{"formula": "Li2O", "sg": "No. 225", "measured": "volume = 8.18 Å³/atom (diffraction)", "xc": "PET-OMat-S (machine-learned potential)", "atomic volume [A^3/atom]": 8.3}